First-principles data

- α-GeSe [Pnma], sheet, 1 layer: HSE06@PBE EA 3.1 eV [observed: GeSe (Pnma): electron affinity 4.27 eV (ionisation energy less the band gap)]
- MoW₂S₆, nanosheet: HSE03 EA 4.0 eV
- Sn₅CdO₆ [Pm], nanosheet, 1 monolayer: DFT-LDA (remark: doubtful) EA 3.5 eV
- ZrHfS₂Te₂, neutral zirconium-on-hafnium antisite in a sheet, 36-atom simulation cell: DFT (PBEsol) (remark: doubtful) EA 4.6 eV
- Pt₂SSe₃ [C2/m], nanosheet, 1 monolayer: PBE+D3(BJ) EA 4.5 eV
- Al₄InP₂As₃ (112̄0) [R3m], film thickness 8.0 Å: DFT (PBEsol) EA 4.3 eV
- corundum-type In2O3 [R-3c], (0001) surface, 7.3 Å film: PBE0@PBE EA 4.6 eV [observed: In2O3 (Ia-3): electron affinity 4.3 eV]
- anticotunnite Na₂S (001), film thickness 12.5 Å: HSE06@PBE EA 1.8 eV
- Sc₂InN₃ (112̄0) [P3m1], film thickness 6.9 Å: DFT-LDA EA 3.1 eV
- LiSi₂N₃ (110) [Cmc2₁], film thickness 4.6 Å: DFT (PBEsol) EA 2.0 eV
- ZnPS3 [C2/m], sheet, 3 layers: BLYP+D3 EA 3.5 eV
- ScInN₂ (112̄0) [P3m1], film thickness 3.5 Å: DFT (PBEsol) EA 3.0 eV
- vacancy-ordered double perovskite PbCs₂Cl₆ (111), film thickness 12.5 Å: DFT (PBE) EA 5.4 eV
- CdHgSeTe [R3m], (11-20) surface, 9.1 Å film: DFT (PBE) EA 4.4 eV
- PbCl2-type BaI₂ (001), film thickness 21.1 Å: r2SCAN meta-GGA EA 2.1 eV
- CrCl₃, nanosheet: r2SCAN meta-GGA (remark: doubtful) EA 5.2 eV